DFT results

compound  space group  case  theory  remark  result  experiment
Ca2Fe2Pb2C  C2/m  -3% biaxial strain in the (001) plane  PET-OMAD-S (machine-learned potential)  -  E_strain 6.680 meV/atom; average of the two in-plane principal stresses (tension taken as positive) -1.296 GPa  -
Sr2AgSn  P21/m, monoclinic  -  r2SCAN  -  electronic density of states near the Fermi level (within about 0.2 eV) 0.601 states/eV per atom; Hill shear modulus 17.60 GPa; Hill Young's modulus E_H 44.52 GPa; ν_VRH 0.265; longitudinal sound velocity v_l (polycrystalline) 3.330 km s⁻¹; aggregate shear-wave velocity V_S 1.884 km s⁻¹  -
HfZrSnO6  I4mm  -  MACE-MPA-0 (machine-learned potential)  -  elastic stiffness constant C44 33.90 GPa; ν_VRH 0.340; longitudinal sound velocity v_l (polycrystalline) 6.611 km s⁻¹; aggregate shear-wave velocity V_S 3.259 km s⁻¹; Debye temperature from elastic constants 487.3 K  -
LiSmPd2P2  P-3m1, trigonal  +2.4% axial strain along [1-100] at fixed cross-section  PBEsol  -  electronic density of states near the Fermi level (within about 0.2 eV) 1.709 states/eV per atom; spin polarization around the Fermi energy 71.54 %; maximum local spin moment 5.325 μ_B; E_strain 5.255 meV/atom; uniaxial tensile stress (negative in compression) 4.383 GPa  -
TaMoC2  P-6m2, hexagonal  -  r2SCAN  -  electronic density of states near the Fermi level (within about 0.2 eV) 0.494 states/eV per atom; Fermi velocity averaged over the Fermi surface 3.715 10⁵ m/s; Hill shear modulus 187.5 GPa; Hill Young's modulus E_H 473.2 GPa; elastic stiffness constant C11 562.6 GPa; elastic stiffness constant C12 215.1 GPa  -
NaBaAgHfS4  P-421m, tetragonal  -  PBEsol  -  electron effective mass m* 0.60 m₀  -
Hf11Ru  Immm  -  PET-OMAD-S (machine-learned potential)  -  incompressibility 102 GPa  -
V2PtPdGa2  P-6m2, hexagonal  -  r2SCAN  not the ground state; doubtful  enthalpy of formation -0.43 eV per atom  -
Ba2PbSn2O7  I4/mmm, tetragonal  at 10 GPa  HSE06  -  average volume per atom 14.2 A^3/atom  -
gamma-ZrH  P42/mmc  -0.8% biaxial strain in the (001) plane  r2SCAN  without LO-TO splitting  ω_max(Γ) 1331 cm^-1  -
MnCo2In3  P4/mmm, tetragonal  -  MS-B86bl  doubtful: it includes the strain energy of another functional's geometry  enthalpy of formation 0.13 eV per atom  -
OsSbP  Pmn21, orthorhombic  -  rSCAN  -  average volume per atom 18.1 A^3/atom  -
Fe2Rh3Pt2Ni  Pmm2, orthorhombic  -  LDA  -  spin polarization around the Fermi energy 1.77 %; maximum local spin moment 2.626 μ_B  -
ScO2  C2/m  -  HISS  -  calculated smallest valence-to-conduction band gap at the same k-point 6.341 eV  -
MnRhIr6  Fmmm, orthorhombic  -  PBEsol  -  crystallographic density D_x 19.86 g/cc; average nearest-neighbor distance 2.657 Å; lattice parameter a 5.380 Å; b-axis length 7.594 Å; cell length c 10.73 Å; Ir-site bond length averaged over the 12 nearest neighbours 2.688 Å  -
Ge7S2Se2Te3  R-3m, rhombohedral  -  MACE-MPA-0 (machine-learned potential)  -  Hill shear modulus 30.49 GPa; Hill Young's modulus E_H 77.88 GPa; elastic stiffness constant C11 95.83 GPa; elastic stiffness constant C12 35.83 GPa; elastic stiffness constant C13 45.27 GPa; elastic stiffness constant C33 80.06 GPa  -
BaAgPO4  P-42c, tetragonal  -  PBEsol  -  enthalpy of formation -2.12 eV per atom  -
ZnIn2GeO6  R3, rhombohedral  uniaxial [0001] strain of -1.6%  HSE06  -  calculated band-gap energy 3.29 eV  -
ErAgPb  P-62m, hexagonal  -  PBEsol  -  calculated band-gap energy 0.00 eV  -
WGeO4  P4/mmm  at 6 GPa  r2SCAN  -  ΔV/V -2.376 %  -
antifluorite K2ReCl6  Fm-3m  +3% uniaxial strain along [001]  TASK  not the ground state  maximum local spin moment 2.469 μ_B  unstrained K2ReCl6 (Fm-3m): ordered moment = 2.6 μB (for Re, neutron diffraction)
Sr5O4Se  C2/m, monoclinic  -  MACE-MPA-0 (machine-learned potential)  -  average volume per atom 20.9 A^3/atom  -
A15 Nb3Si  Pm-3n, cubic  -  PBEsol  -  average volume per atom 16.2 A^3/atom  Nb3Si (Pm-3m): volume = 18.79 Å³/atom (diffraction)
In3Ga4P4As3  R3m, rhombohedral  ε_biax = -1.5% in the (0001) plane  SevenNet-l3i5 (machine-learned potential)  -  average volume per atom 24.0 A^3/atom  -
Hg2ZnSb2  P3m1  -  TM  doubtful: the cell isn't fully relaxed  calculated band-gap energy 0.00 eV  -
Nb4PbC2  R-3m  -  PBEsol  -  softest optical mode frequency at q = 0 (negative if unstable) 38.19 cm^-1  -
CaLu2O4  Fd-3m, cubic  -  LDA (VWN)  doubtful  hole eff. mass (directional harmonic avg.) 1.639 m₀  -
YNiLi  Pmma  -  PBEsol  without LO-TO splitting  ω_max(Γ) 370 cm^-1  -
CdCN2  R-3m, rhombohedral  -  PBEsol  -  Hill shear modulus 24.26 GPa; Hill Young's modulus E_H 67.25 GPa; elastic stiffness constant C11 119.8 GPa; elastic stiffness constant C12 61.80 GPa; elastic stiffness constant C13 81.81 GPa  -
ordered Rb0.25K1.75O  Imm2, orthorhombic  -  LDA  -  electron effective mass m* 0.32 m₀  -
CSe2  P42/mnm, tetragonal  at 6 GPa  r2SCAN+D3(BJ)  doubtful  hole eff. mass (directional harmonic avg.) 0.434 m₀  -
Sc2Mn3Fe  P63/mmc, hexagonal  -  PBEsol  without LO-TO splitting  ω_max(Γ) 321 cm^-1  -